formula  symmetry  system  theory  remark  calculated band gap [eV]  lab value
HgPbSSe  R3m  -  r2SCAN  doubtful: so small a gap may close between the k-points  0.0  -
zinc germanium dinitride  R3m  +2% axial strain along [0001] at fixed cross-section  LAK  -  0.0  unstrained ZnGeN2 (Pna21): band gap 3.2 eV
AgB2H8Na  P3m1  -  r2SCAN  -  3.8  -
Mg3Se2Te  P3m1  -  WC  -  1.5  -
AlAs2Ga  P3m1  P3m1 configuration, 33% heteroatomic pairs  PBE0  -  2.4  -
Cd3Cl18Pb2Si  -  sheet, lattice fixed to that of Zn3Pb2SiCl18  r2SCAN  -  1.9  -
Bi3SeTe2  P3m1  biaxially strained by +0.5% in the (0001) plane  HSE06@PBE  doubtful: the gap is so narrow that the bands may be crossed or inverted  0.0  -
FeCoB2  Pmn21  -  rSCAN  -  0.0  -
BiCaCdF  P4/nmm  -  HSEsol  -  0.6  -
Au3PS3  R3c  -  AM05  -  1.7  -
VHf3N4  R-3m  at 1.5 GPa  r2SCAN  -  0.0  -
MoN6W5  P-6m2  -  RPBE  -  0.0  -
ZrSn2PtS8  C2/m  -  rSCAN  -  0.8  -
S3SeSnTi  P3m1  -  PBEsol0  doubtful: the step to a band edge, which was taken from another method's bands, may not hold here  1.1  -
rock-salt carborundum  Fm-3m  -  PBE+D3(BJ)  -  0.0  SiC (2H, P63mc): band gap 3.3 eV
AlGaInO6Sc  Cm  under uniaxial strain of +1.5% in the [010] direction  LDA  -  2.4  -
alpha-trigermanium tetranitride  -  +2% (0001) biaxial strain, out-of-plane dimension fixed  r2SCAN  -  2.2  -
Fe6NiPd  P4/mmm  -4.5% (001) biaxial strain, out-of-plane dimension fixed  r2SCAN  -  0.0  -
hafnium(IV) chloride  P2/c  biaxially strained by -1.5% in the (001) plane  PBE+D3(BJ)  -  3.9  -
niobium monophosphide  I41md  +3% (110) biaxial strain, out-of-plane dimension fixed  AM05  -  0.0  unstrained NbP (non-centrosymmetric tetragonal, I41md): band gap 0 eV (metallic, no gap)
AuInO  Cmme  -  PBE  -  0.0  -
NaY2ScS4  C2/m  +1.5% uniaxial strain along [010]  PBE  -  0.0  -
Al2InO6Sc  R3  -  HSE06  -  5.2  -
AgSn2  P6/mmm  at 4 GPa  r2SCAN  -  0.0  -